DFT results

compound, space group, system, theory, remark, result, measured
NaLiTaNbO6, R3, -, MACE-MPA-0 (machine-learned potential), -, Hill-averaged shear modulus GH 36.11 GPa; E_Hill 93.25 GPa; c11 183.8 GPa; c12 85.49 GPa; c13 19.66 GPa; c33 105.0 GPa, -
3C-SiC, F-43m, "(110) surface, 4.6 Å film, hydrogen-capped", DFT (LDA), -, CBM depth below vacuum 2.57 eV, -
Cs2Mg2Br2ClI3, Pm, -, DFT (PBEsol), -, ρ_calc 4.129 g/cc; mean nearest-neighbour (NN) spacing 2.911 angstrom; lattice parameter a 7.807 angstrom; lattice constant b 6.651 angstrom; unit cell dimension c 7.881 angstrom; cell angle beta (conventional cell) 118.9 °, -
hexagonal CdZnPF, #187, -, DFT (LDA), -, volume 17.5 Å3/atom, -
orthorhombic PtPdSi2, #26, -, DFT (PBE), without LO-TO splitting, ω_max(Γ) 378 cm^-1, -
monoclinic Sn2PbSi, #11, "arsenic replacing lead, 1 in every 8 substituted", DFT (PBEsol), -, density of states N(E) averaged over approximately EF ± 0.4 eV 0.170 states/eV per atom, -
orthorhombic ZrTi2N3, #71, "manganese replacing titanium, 25% Mn substitution", DFT (PBEsol), -, density of states N(E) averaged over approximately EF ± 0.4 eV 0.469 states/eV per atom; spin polarization around the Fermi energy 21.26 %; net magnetic moment of the simulation cell (spin only) 4.142 μ_B; maximum spin magnetic moment on a single atom 3.582 μ_B, -
monoclinic SnSi3CGe3(010), #8, 7.6 Å slab, DFT (PBEsol), doubtful, work function 4.55 eV, -
orthorhombic In2Al2N3P, #25, "germanium replacing nitrogen (site 1 of 3), 8.33% Ge substitution", DFT (r2SCAN), -, lattice parameter a 3.432 angstrom; lattice constant b 3.569 angstrom; unit cell dimension c 10.19 angstrom; average distance from the impurity site to the 4 nearest atoms 2.378 angstrom; change in average atomic volume 4.728 %, -
rutile germanium dioxide(101), -, 9.7 Å slab, DFT (PBE), -, CBM depth below vacuum 5.32 eV, -
BiSb3Se2Te3S, -, two-dimensional crystal, HSE06@PBE, doubtful, valence band maximum below the vacuum level 5.06 eV, -
trigonal CdHgZnTe3, #156, "neutral missing tellurium atom (next to 1 Cd and 3 Hg), 24 atoms per supercell", DFT (r2SCAN), -, average outward relaxation of the first-neighbor shell around the defect -0.319 angstrom; maximum change in position of a host atom 2.678 angstrom, -
tetragonal Zr3Ga2(100), #127, 7.3 Å slab, MACE-MPA-0 (machine-learned potential), -, E_surf 1.79 J/m2, -
monoclinic arsenic triselenide, #14, "two-dimensional crystal, 2 monolayers", r2SCAN+rVV10, -, CBM depth below vacuum 3.81 eV, -
hexagonal Mn2BiAs, #187, -, WC, -, density of states N(E) averaged over approximately EF ± 0.2 eV 0.565 states/eV per atom; Fermi-surface average of vF 4.002 10⁵ m/s; spin polarization around the Fermi energy 4.08 %; maximum spin magnetic moment on a single atom 3.065 μ_B, -
Ni3Fe, I4/mmm, -, MACE-MPA-0 (machine-learned potential), -, volume 11.2 Å3/atom, Ni3Fe (Pm-3m): volume = 11.14 Å³/atom (diffraction)
In4Se3S, Cm, -, PBE+D3(BJ), -, volume 28.3 Å3/atom, -
rhombohedral GeBi2Te4, #166, "two-dimensional crystal, 2 monolayers", HSEsol, -, CBM depth below vacuum 4.30 eV, -
hexagonal TaNb2N3(11-20), #187, 7.3 Å slab, DFT (r2SCAN), -, work function 4.29 eV, -
triclinic HfZrTi2O8, #1, -, hybrid DFT (HSE06), -, theoretical Eg 4.49 eV, -
LiCuTi4S8, F-43m, -, DFT (PBEsol), -, ΔEf -1.33 eV/atom, -
rhombohedral InAlS3, #161, -, DFT (PBEsol), -, c33 137.3 GPa; c44 34.02 GPa; maximum phonon frequency at Γ (simulation cell) 366.1 cm^-1; Poisson's ratio from the Hill-averaged bulk and shear moduli 0.306; polycrystalline longitudinal elastic wave velocity vl 5.846 km s⁻¹; polycrystalline transverse sound velocity 3.090 km s⁻¹, -
monoclinic Mg2GeSiN4, #4, "antimony replacing silicon, 1 in every 4 substituted", DFT (LDA), doubtful: it includes the strain energy of another functional's geometry, substitutional energy 6.30 eV, -
zinc-blende ZnSe, F-43m, "(110) surface, 8.0 Å film", PBE+D3, -, CBM depth below vacuum 3.78 eV, "electron affinity = 4.12 eV ((110) face, photoemission ionisation energy minus band gap)"
Sr2AlInSn2, P63mc, -, DFT (PBEsol), -, ΔEf -0.51 eV/atom, -
Al3BN4, -, two-dimensional crystal, PBE+D3, -, valence band maximum below the vacuum level 5.49 eV, -
MgGe3O4, -, two-dimensional crystal, hybrid DFT (HSE06), doubtful, valence band maximum below the vacuum level 5.97 eV, -
orthorhombic WCrO6, #25, -, DFT (PBEsol), doubtful, lattice parameter a 3.651 angstrom; lattice constant b 7.195 angstrom; unit cell dimension c 4.055 angstrom; ρ_calc 5.173 g/cc; mean nearest-neighbour (NN) spacing 1.739 angstrom; mean nearest-neighbour (NN) distance of chromium for a coordination number of 5 1.763 angstrom, -
trigonal Ga2AlAs2Sb, #156, "tellurium replacing arsenic (next to 3 Al and 1 Ga), 1 in every 8 substituted", revPBE, doubtful: it includes the strain energy of another functional's geometry, substitutional energy 0.64 eV, -
spinel zinc ferrite, -, -, DFT (PBEsol), not the ground state, spin polarization around the Fermi energy -5.57 %, -
rhombohedral ordered Mg0.5Hg0.5S, #160, -, DFT (PBE), -, compression modulus 53 GPa, -
trigonal Sn3SeTe2, #164, "arsenic replacing selenium, 1 in every 4 substituted", DFT (PBEsol), -, substitutional energy 0.81 eV, -